DFT results

compound	symmetry	method	Reuss bulk modulus at 300 K by r2SCAN+U [GPa]	experimental value
Mn3 Ni1 O12 Y4	P-1	r2SCAN+U, Reuss's bound at 300 K	175.9	-
Tb2NiMnO6	P21/c	r2SCAN+U, Reuss's bound at 300 K	187.5	-
Br8 Cu1 Mn3	C2/m	r2SCAN+U+rVV10, Reuss's bound at 300 K	15.6	-
CaNiSi2O6 clinopyroxene	-	r2SCAN+U, Reuss's bound at 300 K	113.4	bulk modulus = 124 GPa (single crystal, single-crystal X-ray P-V data to 7.76 GPa)
Mg1 O10 V4	P-1	r2SCAN+U, Reuss's bound at 300 K	67.4	-
Hf1 O4 V1	P2/c	r2SCAN+U, Reuss's bound at 300 K	231.6	-
Cu3 O4 Sr1	Pm-3n	r2SCAN+U, Reuss's bound at 300 K	146.1	-
Ti3V2O9	C2/c	r2SCAN+U, Reuss's bound at 300 K	211.0	-
Ba1 Cu3 O4	Cmmm	r2SCAN+U, Reuss's bound at 300 K	61.6	-
LTT La2NiO4	-	r2SCAN+U, Reuss's bound at 300 K	129.1	-
Mn3 Ni2 O8	C2/m	r2SCAN+U, Reuss's bound at 300 K	141.8	-
Mg1 Ni4 O8	R-3m	r2SCAN+U, Reuss's bound at 300 K	101.8	-
Cr1 Ge1 O4	I41md	r2SCAN+U, Reuss's bound at 300 K	240.2	-